Simulation summary

Within DFT (PBEsol), orthorhombic Hf3SiO (Cmcm, orthorhombic) (remark: without LO-TO splitting) is found to have a highest Γ-point phonon frequency of 476 1/cm. Within DFT (PBEsol), H-type La2Si2O7 (P-1, triclinic) (+0.8% [010] uniaxial strain) (remark: without LO-TO splitting) is found to have a highest Γ-point phonon frequency of 1003 1/cm. Within PET-OMat-S (machine-learned potential), MoMn3B4 (Pm) (remark: without LO-TO splitting) is found to have a highest Γ-point phonon frequency of 751 1/cm. tetragonal Cd5CrNi2O8 (P4/mmm, tetragonal) was studied in SevenNet-0 (machine-learned potential) (remark: without LO-TO splitting), where its highest Γ-point phonon frequency equals 457 1/cm. Within PET-OMat-S (machine-learned potential), orthorhombic MnPd7 (Cmmm, orthorhombic) (remark: without LO-TO splitting) is found to have a highest Γ-point phonon frequency of 206 1/cm. Within DFT-LDA, rock-salt InP (Fm-3m) (remark: without LO-TO splitting) is found to have a highest Γ-point phonon frequency of 177 1/cm. Measurements on InP (zincblende, F-43m) find a highest zone-centre phonon of 308.2 cm⁻¹ (4.2 K, quoted from earlier work). trigonal HfRuI6 (P-31m, trigonal) was studied in DFT-LDA (remark: without LO-TO splitting), where its highest Γ-point phonon frequency equals 216 1/cm. tetragonal Mn8Ge (I4/mmm, tetragonal) was studied in HSE06 hybrid DFT (remark: without LO-TO splitting), where its highest Γ-point phonon frequency equals 345 1/cm.